Calculated properties

Task: estimate the PBEsol result for Lu substituting for Sr in fluorite-type SrCl2 [Fm-3m] (1 in 16).
Answer: lattice parameter a 6.877 Å, mean dopant-site bond length (CN = 8) 2.826 Å and relative variation of the volume per atom -1.347 %

Task: estimate the PBE result for a N atom occupying an O lattice site in FeCdO2 [No. 166] (12.5% N).
Answer: lattice parameter a 3.165 Å, lattice constant c 16.40 Å, mean dopant-site bond length (CN = 6) 2.213 Å and relative variation of the volume per atom -0.046 %

Q: What does PBE give for Ge2Si5 [No. 8]?
A: The lattice parameter a is 6.790 Å, the lattice parameter b is 3.920 Å and the lattice constant c is 22.51 Å.

Task: estimate the PBE result for a C atom occupying a Ge lattice site (next to 4 Ge) in ordered Si0.125Ge0.875 [No. 215] (1 in 56).
Answer: lattice parameter a 5.682 Å, mean dopant-site bond length (CN = 4) 2.120 Å and relative variation of the volume per atom -2.031 %

Q: What does PBE give for TaAlBa2O6 [No. 123]?
A: The lattice parameter a is 4.032 Å and the lattice constant c is 8.091 Å.

Task: estimate the PBE result for 8H-ZnS.
Answer: lattice parameter a 3.846 Å and lattice constant c 25.15 Å
As measured, it has a = 3.82, c = 24.96 Å (8H).

Task: estimate the PBE result for MgZnO2 [Cm].
Answer: lattice parameter a 11.92 Å, lattice parameter b 3.302 Å, lattice constant c 7.717 Å and angle between the a and c axes of the conventional cell 104.0 deg

Task: estimate the r2SCAN result for Se substituting for Te (site 3 of 5) in Sn2Sb2Te5 [Cm] (1 in 20).
Answer: lattice parameter a 13.88 Å, lattice parameter b 6.224 Å, lattice constant c 9.848 Å, mean dopant-site bond length (CN = 5) 3.043 Å and relative variation of the volume per atom -0.672 %

Task: estimate the PBEsol result for Ni3Fe2Mn [No. 47].
Answer: lattice parameter a 2.465 Å, lattice parameter b 3.534 Å, lattice constant c 7.417 Å, crystal density 8.807 g/cm3, mean nearest-neighbour (NN) spacing 2.455 Å and smallest interatomic separation 2.435 Å

Task: estimate the PBE result for an Au atom occupying an Ag lattice site (site 1 of 3) in SnCuAg2 [No. 25] (12.5% Au).
Answer: lattice parameter a 4.693 Å, lattice parameter b 5.979 Å, lattice constant c 5.113 Å, mean dopant-site bond length (CN = 12) 2.955 Å and relative variation of the volume per atom 0.086 %

Task: estimate the PBE result for B2AsSb [No. 115].
Answer: lattice parameter a 3.568 Å and lattice constant c 5.070 Å

Task: estimate the PBEsol result for marcasite-type RuSb2 [Pnnm].
Answer: lattice parameter a 5.955 Å, lattice parameter b 6.663 Å, lattice constant c 3.175 Å, crystal density 9.084 g/cm3, mean nearest-neighbour (NN) spacing 2.615 Å and smallest interatomic separation 2.615 Å
Experimentally, it has a = 5.951, b = 6.674, c = 3.179 Å (X-ray diffraction, on the paper's own axes) and a density of 9.063 g/cm³ (loellingite, 298 K).

Task: estimate the PBEsol result for Bi3Sr2Rb5 [No. 139].
Answer: lattice parameter a 5.860 Å, lattice constant c 26.89 Å, crystal density 4.422 g/cm3, mean nearest-neighbour (NN) spacing 3.659 Å and smallest interatomic separation 3.404 Å

Q: What does PBEsol give for a slab model of the (110) surface of AlAs (about 14 Å thick)?
A: The lattice parameter a is 4.017 Å, the lattice parameter b is 5.681 Å, the mean nearest-neighbour (NN) spacing is 2.445 Å and the thickness between the outermost atoms is 12.50 Å.

Task: estimate the r2SCAN result for a Si atom occupying an In lattice site (site 1 of 2) in ordered In0.75Ga0.25Te [No. 2] (1 in 12).
Answer: lattice parameter a 4.339 Å, lattice parameter b 7.508 Å, lattice constant c 7.494 Å, mean dopant-site bond length (CN = 6) 2.978 Å and relative variation of the volume per atom -1.023 %

Q: What does PBE give for galena (PbS) [No. 225]?
A: The lattice parameter a is 6.009 Å, the crystal density is 7.325 g/cm3, the mean nearest-neighbour (NN) spacing is 3.004 Å and the smallest interatomic separation is 3.004 Å.
In the lab, it shows a = 5.924 Å (galena) and a density of 7.6 g/cm³ (galena).

Task: estimate the r2SCAN result for a Cu atom occupying a Zn lattice site (site 2 of 4) in Zn4Mg2S3Se3 [No. 156] (1 in 12).
Answer: lattice parameter a 3.944 Å, lattice constant c 19.64 Å, mean dopant-site bond length (CN = 4) 2.362 Å and relative variation of the volume per atom -0.603 %

Q: What does PBE give for P substituting for N in wurtzite AlN [P63mc] (1 in 18)?
A: The lattice parameter a is 3.176 Å, the lattice constant c is 5.103 Å, the mean dopant-site bond length (CN = 4) is 2.215 Å and the relative variation of the volume per atom is 4.101 %.

Task: estimate the r2SCAN result for ordered HgTe0.25S0.75 [No. 215].
Answer: lattice parameter a 6.093 Å

Task: estimate the r2SCAN result for a S atom occupying a P lattice site in Al3PAs2 [No. 119] (1 in 5).
Answer: lattice parameter a 3.951 Å, lattice constant c 16.84 Å, mean dopant-site bond length (CN = 4) 2.450 Å and relative variation of the volume per atom -0.544 %

Task: estimate the PBEsol result for Hf4Nb2C3N3 [Pm].
Answer: lattice parameter a 5.539 Å, lattice parameter b 3.189 Å, lattice constant c 7.761 Å, crystal density 11.85 g/cm3, mean nearest-neighbour (NN) spacing 2.223 Å and angle between the a and c axes of the conventional cell 90.04 deg

Task: estimate the PBE result for N substituting for O (4-fold site) in pyrochlore Pb2Ta2O7 [Fd-3m] (1 in 28).
Answer: lattice parameter a 10.81 Å, mean dopant-site bond length (CN = 4) 2.308 Å and relative variation of the volume per atom -0.114 %

Task: estimate the PBE result for N substituting for O (site 8 of 10) in Ta3NbO10 [Pm] (5% N).
Answer: lattice parameter a 3.920 Å, lattice parameter b 3.860 Å, lattice constant c 13.19 Å, mean dopant-site bond length (CN = 2) 1.950 Å and relative variation of the volume per atom 0.397 %

Task: estimate the r2SCAN result for ordered Hf0.5Ti0.5N [No. 123].
Answer: lattice parameter a 3.112 Å and lattice constant c 4.393 Å

Q: What does PBEsol give for ordered Cd0.6Zn0.4S0.6Te0.4 [No. 1]?
A: The lattice parameter a is 4.182 Å, the lattice parameter b is 7.129 Å, the lattice constant c is 9.420 Å, the crystal density is 5.306 g/cm3, the mean nearest-neighbour (NN) spacing is 2.468 Å and the average distance d_avg from Te to the 4 nearest atoms is 2.734 Å.

Q: What does PBE give for a Zn atom occupying an Al lattice site in ordered Ga0.5Al0.5N [No. 122] (1 in 8)?
A: The lattice parameter a is 4.470 Å, the lattice constant c is 9.050 Å, the mean dopant-site bond length (CN = 4) is 2.022 Å and the relative variation of the volume per atom is 0.961 %.

Q: What does PBE give for a P atom occupying a Ge lattice site in Sn2CGe [No. 115] (1 in 8)?
A: The lattice parameter a is 3.966 Å, the lattice constant c is 5.720 Å, the mean dopant-site bond length (CN = 4) is 2.584 Å and the relative variation of the volume per atom is -0.405 %.

Q: What does PBEsol give for Sr3Fe2O5 [Immm]?
A: The lattice parameter a is 3.547 Å, the lattice parameter b is 3.785 Å, the lattice constant c is 20.02 Å, the crystal density is 5.616 g/cm3, the mean nearest-neighbour (NN) spacing is 2.088 Å and the smallest interatomic separation is 1.888 Å.
In experiments on it, a = 3.517, b = 3.954, c = 20.917 Å (synchrotron powder X-ray diffraction, on the paper's own axes).

Q: What does PBE give for a Mn atom occupying a Li lattice site in ferroelectric NbLiO3 (1 in 8)?
A: The lattice parameter a is 5.210 Å, the lattice constant c is 14.02 Å, the mean dopant-site bond length (CN = 6) is 2.186 Å and the relative variation of the volume per atom is 1.048 %.

Task: estimate the r2SCAN result for an O atom occupying a C lattice site in Si2CGe [No. 25] (1 in 8).
Answer: lattice parameter a 3.520 Å, lattice parameter b 3.571 Å, lattice constant c 4.994 Å, mean dopant-site bond length (CN = 4) 2.345 Å and relative variation of the volume per atom 0.907 %

Q: What does PBEsol give for a N atom occupying an O lattice site (site 4 of 4) in Ta2MgO6 [No. 31] (1 in 24)?
A: The lattice parameter a is 7.536 Å, the lattice parameter b is 5.479 Å, the lattice constant c is 5.169 Å, the mean dopant-site bond length (CN = 2) is 2.000 Å and the relative variation of the volume per atom is 0.637 %.

Q: What does PBEsol give for K3As [No. 194]?
A: The lattice parameter a is 5.753 Å and the lattice constant c is 10.18 Å.
Experimentally, K3As (P63/mmc) has a = 5.78, c = 10.22 Å (D0_18).